| Crystal | Space group | System | Method | Volume [Å³/atom] | observed |
|---|---|---|---|---|---|
| Ti3Tc2 | I4/mmm | - | PBEsol | 14.9 | - |
| NaMnAlAs2 | I-4m2 | - | r2SCAN | 21.9 | - |
| ferric chloride (FeCl3) | C2/c | - | r²SCAN+U+rVV10 | 24.2 | FeCl3 (R-3): volume = 23.12 Å³/atom (diffraction) |
| BiRuTcO6 | P312 | - | r2SCAN | 12.8 | - |
| EuZnSn | P6_3mc | - | r²SCAN+rVV10 | 24.4 | - |
| Co2Pt5Sn | P4/mmm | - | PBE | 15.2 | - |
| Li2MnScO4 | P-1 | - | r2SCAN | 9.4 | - |
| potassium tetrafluoromanganate(III) (KMnF4) | R-3 | - | r²SCAN+U | 15.2 | KMnF4 (P21/c): volume = 14.15 Å³/atom (293 K, diffraction) |
| ZrOs2Si2 | I4/mmm | - | r2SCAN | 15.8 | - |
| BaBeSiO4 | P6_3 | - | r2SCAN | 13.0 | - |
| K2SnSb2Te6 | P-31m | - | r2SCAN | 37.6 | - |
| Cu2F5 | C2/c | - | r²SCAN+rVV10 | 10.8 | - |
| LuIrBe | P6_3/mmc | - | r2SCAN | 16.6 | - |
| Ti3MnOs3Ir | R-3m | - | r2SCAN | 14.4 | - |
| SrLu2O4 | Fd-3m | - | r2SCAN | 15.8 | - |
| iridarsenite (iridium diarsenide) | - | ISPIN = 1 | r2SCAN | 17.6 | IrAs2 (P21/c): volume = 17.34 Å³/atom (diffraction) |